HgMn3Se3Te (space group No. 156)
functional: r2SCAN
remark: not the ground state
directionally averaged hole effective mass (harmonic mean): 0.200 m_0
largest local magnetic moment (spin contribution): 4.568 Bohr magnetons

TaMo2Si3C6 (space group No. 156)
functional: PBEsol
ΔEf: 0.09 eV atom⁻¹

Mg2Hg2SSe3 (space group P3m1)
functional: LDA
ΔEf: -0.75 eV atom⁻¹

Y5Ti3N8 (space group R-3m), -0.8% uniaxial strain along [1-100]
functional: r2SCAN
a: 6.505 angstrom
lattice parameter c: 16.15 angstrom
D_calc: 5.865 g/cm3
average nearest-neighbor distance: 2.257 angstrom
d_min(Y–first shell): 2.309 angstrom
longest Y–neighbour distance in the first coordination sphere: 2.427 angstrom

pyrochlore In2Ge2O7, uniaxially strained by +2.4% along [110]
functional: r2SCAN
volume per atom: 10.6 Å3/atom
expt.: unstrained In2Ge2O7 (C2/m): volume 12.54 Å³/atom (diffraction)

Mg3GaSn4 (space group Pmmm), +1% biaxial strain in the (001) plane
functional: LDA
computed Eg: 0.00 eV

ZrSnPtS6 (space group No. 163)
functional: SCAN+rVV10
volume per atom: 22.1 Å3/atom

GaB4NP4 (space group No. 160)
functional: r2SCAN
a: 3.210 angstrom
lattice parameter c: 40.31 angstrom
D_calc: 3.474 g/cm3
average nearest-neighbor distance: 1.901 angstrom

ZrIrCuAl (space group No. 215)
functional: PBEsol
ΔEf: -0.57 eV atom⁻¹

La4RhAg2In (space group R-3m), +3% biaxial strain in the (0001) plane
functional: PET-OMAD-S (machine-learned potential)
volume per atom: 27.1 Å3/atom

ordered Hg0.5Zn0.5Te (space group No. 186)
functional: WC
volume per atom: 31.1 Å3/atom

TiSi (space group No. 65), uniaxially strained by +0.5% along [001]
functional: SG4
remark: without LO-TO splitting
highest phonon wavenumber at q = 0 (without LO–TO splitting): 365 1/cm